Simulation summary

Crystal  Symmetry  Method  Mean atomic volume [A^3/atom]  measured
Bi2Se3  P-3m1  r2SCAN+D3(BJ)  29.5  Bi2Se3 (R-3m): volume = 28.38 Å³/atom (diffraction)
LiMnS4Zr  Imma  r2SCAN  20.1  -
CuNi7Pt  Fmm2  r2SCAN  11.3  -
HgMgSe4Zn2  I-42m  PBEsol  24.8  -
BaPtGa2  R-3m  r2SCAN+SOC  24.1  -
PtTi  P4/mmm  PET-MAD-S 1.6 (machine-learned potential)  15.3  PtTi (Pm-3m): volume = 16.26 Å³/atom (diffraction)
Cd2S3Zn  Pmn2_1  PBEsol  22.7  -
PbClI  P4/nmm  r2SCAN+rVV10  30.3  -
AgLiMoO4  I-4  HSE06  16.2  -
BaPd2AsBi  Fmmm  r2SCAN  24.1  -
MoZr5  P-1  r2SCAN  21.8  -
Mo7NbTa  Fmm2  PBEsol  15.8  -
Pd2PtZr  Cmcm  r2SCAN  16.1  -
GeP4SnZn2  I-4  PET-OMAD-S (machine-learned potential)  21.0  -
KMnO5Y2  Immm  PBEsol  13.2  -
RbNaTlBi  R3m  MACE-MPA-0 (machine-learned potential)  42.1  -
AlIn4P4Sb  Cm  r2SCAN  26.4  -
AuLa2Ni2  Cmmm  PBEsol  20.6  -
AuNb10Pt  P-1  r2SCAN+SOC  17.7  -
AuCo2Zr2  P4/mbm  r2SCAN  16.0  -
CdSnAsSb  Cm  PET-OMat-S (machine-learned potential)  33.0  -
Ta4Mo2C5  C2  r2SCAN  11.8  -
CrPt3  P6_3/mmc  r2SCAN  14.9  CrPt3 (Pm-3m): volume = 14.52 Å³/atom (diffraction)
Pb6Te3Se2S  Pmm2  PET-OMat-S (machine-learned potential)  32.4  -